First-principles data

1. hafnium zirconium titanium sulfide HfZrTiS6 (P3m1), +1.5% uniaxial deformation along [11-20], cell otherwise fixed: rVV10 (remark: doubtful: the cells may differ in a second way, such as a distortion that only some of them made, so their differences needn't come from the stated change) calculated minimum direct band gap 0.418 eV
2. PdCsO6I (P312): hybrid DFT (HSE06) calculated minimum direct band gap 3.378 eV
3. ZnHgSSe (Pmm2): GW (G0W0 from HSE06) calculated minimum direct band gap 1.298 eV
4. SnSi3O8 (P2/m): hybrid DFT (HSE06) calculated minimum direct band gap 5.128 eV
5. MgSiSb2 (I-42d): DD-r²SCANH calculated minimum direct band gap 1.534 eV
6. MgBi2O6 (P42/mnm), +1% biaxial strain in the (001) plane: CAM-B3LYP calculated minimum direct band gap 3.985 eV [experiment: unstrained MgBi2O6 (P42/mnm): optical gap 1.61 eV (diffuse reflectance)]
7. α-V2O5 (Pmmn): optB88-vdW calculated minimum direct band gap 2.106 eV [experiment: smallest direct gap 2.3 eV (powder, diffuse reflectance)]
8. Zn5BeS4Se2 (P3m1): hybrid DFT (HSE06) calculated minimum direct band gap 2.978 eV, mh* (harmonic average over directions) 0.453 m_0